Simulation summary

Compound & Space group & Case & Functional & Remark & Result & expt. \\
\hline
cubic Cs2KAsF6 & Fm-3m, cubic & - & vdW-DF3-opt1 & - & bulk modulus 40 GPa & - \\
monoclinic Ni3Cu7 & C2/m, monoclinic & (010) biaxial strain, ε = +2% & DFT-r2SCAN & - & cell volume per atom 11 Å³ per atom & - \\
monoclinic Cs2BaPb2Te4 & C2/m, monoclinic & - & HLE17 & - & calculated Eg^dir 1.369 eV & - \\
tetragonal Ag6ZnGa & P4/mmm, tetragonal & - & HISS & - & electronic DOS in a window of about ±0.2 eV centered on the Fermi energy 0.276 states/eV per atom & - \\
tetragonal Y3PdZn2 & P4/mmm, tetragonal & +1.2% [001] uniaxial strain & PET-OMat-S (machine-learned potential) & - & strain-induced change in total energy 0.734 meV/atom; uniaxial normal stress (compression negative) 0.855 GPa & - \\
YTaN2O & P4mm & - & DFT-r2SCAN & doubtful & reciprocal of the direction-averaged inverse hole effective mass 0.514 m₀ & - \\
tetragonal Li2MnSiSe4 & I-42m, tetragonal & - & DFT-PBEsol & - & mass density 3.806 g/cm³; average distance from each atom to its closest neighbor 2.369 angstrom; a-axis length 5.571 angstrom; average nearest-neighbor distance at the 4-coordinate Li site 2.497 angstrom & - \\
rhombohedral KSmO2 & R-3m, rhombohedral & - & DFT-PBEsol & - & magnetization M 1.2 μB per atom & - \\
triclinic C28H30O2S2 & P-1, triclinic & - & HSE06+D3(BJ) & doubtful: the cell isn't fully relaxed & electron band mass 2.16 m₀ & - \\
tetragonal ordered Hg0.25Zn0.75Se & P-4m2, tetragonal & - & DFT-PBEsol & - & enthalpy of formation -0.5 eV per atom & - \\
MnAl & Pm-3m & - & rSCAN & - & electronic DOS in a window of about ±0.2 eV centered on the Fermi energy 0.523 states/eV per atom; avg. Fermi velocity vF 5.550 10⁵ m/s; spin polarisation of the electronic states near the Fermi level -37.39 %; maximum local spin moment 3.181 μB & MnAl (τ, P4/mmm): ordered moment = 1.94 μB (for Mn) \\
Cd3ZnSeTe3 & P3m1 & - & DFT-PBEsol & - & enthalpy of formation -0.4 eV per atom & - \\
rhombohedral SrSnZr2O6 & R3, rhombohedral & - & DD-r²SCANH & - & calculated Eg^dir 4.866 eV & - \\
trigonal Ti3Se2Te4 & P-3m1, trigonal & in the unit cell of Zr3Se2Te4 & r²SCAN+D3(BJ) & - & calculated band-gap energy 0.0 eV & - \\
monoclinic Ba2LaIrO6 & C2/m, monoclinic & - & vdW-DF2 & - & magnetization M 0.2 μB per atom & - \\
tetragonal Cu2BiMnSe4 & I-42m, tetragonal & - & DFT-HSE06 & - & maximum local spin moment 4.280 μB & - \\
In2Al3N5 & R3m & - & DFT-PBEsol & - & calculated Eg^dir 0.580 eV & - \\
Ru6Ga5P & Immm & - & PET-OMat-S (machine-learned potential) & - & lowest zone-center optical phonon frequency (negative if imaginary) 48.04 1/cm & - \\
CoRh6Ag & P4/mmm & - & DFT-r2SCAN & not the ground state; doubtful & enthalpy of formation 0.2 eV per atom & - \\
rhombohedral ordered WS1.5Se0.5 & R3m, rhombohedral & R3m configuration, 20% heteroatomic pairs & DFT (LDA) & doubtful: it includes the strain energy of another functional's geometry & enthalpy of formation -0.9 eV per atom & - \\
cubic PdAl2 & Fm-3m, cubic & at 8 gigapascals & MEAM (force field) & - & cell volume per atom 15 Å³ per atom & - \\
tetragonal EuAgAl3 & I4mm, tetragonal & - & DFT-PBEsol & - & electronic DOS in a window of about ±0.2 eV centered on the Fermi energy 1.455 states/eV per atom; spin polarisation of the electronic states near the Fermi level 73.19 %; GH 37.72 GPa; E_VRH 96.42 GPa; elastic stiffness c11 117.2 GPa; elastic stiffness c12 36.55 GPa & - \\
orthorhombic Ag3AlF8 & C222, orthorhombic & -1% [100] uniaxial strain & DFT-PBEsol & - & electronic DOS in a window of about ±0.4 eV centered on the Fermi energy 0.515 states/eV per atom; strain-induced change in total energy 0.267 meV/atom; uniaxial normal stress (compression negative) -0.275 GPa & - \\
tetragonal Pd9CuSn2 & P4/mmm, tetragonal & +1% [110] uniaxial strain & DFT-PBEsol & - & electronic DOS in a window of about ±0.4 eV centered on the Fermi energy 0.797 states/eV per atom; strain-induced change in total energy 0.509 meV/atom; uniaxial normal stress (compression negative) 1.157 GPa & - \\
tetragonal SrCu2O2 & I41/amd, tetragonal & - & vdW-DF3-opt1 & - & calculated band-gap energy 1.9 eV & band gap = 3.3 eV \\
Sc2TiN3 & Cmmm & - & MACE-MPA-0 (machine-learned potential) & - & cell volume per atom 11 Å³ per atom & - \\
orthorhombic Ti3Mo & Imma, orthorhombic & - & DFT-r2SCAN & - & structural energy difference relative to the Immm form 69.26 meV/atom & - \\
Mo2Co & I4/mcm & -1.5% uniaxial strain along [110] & DFT-HSE06 & - & calculated band-gap energy 0.0 eV & - \\
tetragonal Sc2ZnSb4 & P-4m2, tetragonal & - & PET-MAD-S 1.6 (machine-learned potential) & - & GH 28.16 GPa; E_VRH 73.34 GPa; elastic stiffness c11 115.6 GPa; elastic stiffness c12 60.72 GPa; elastic stiffness c13 46.65 GPa; elastic stiffness c33 60.23 GPa & - \\
HSbTe2 & C2/m & - & SCAN+rVV10 & - & cell volume per atom 28 Å³ per atom & - \\
monoclinic AlBNP & C2/m, monoclinic & at 15 gigapascals & r²SCAN+rVV10 & - & electron band mass 0.45 m₀ & - \\
URhSn5 & P4/mmm & - & PET-OMat-S (machine-learned potential) & - & cell volume per atom 24 Å³ per atom & - \\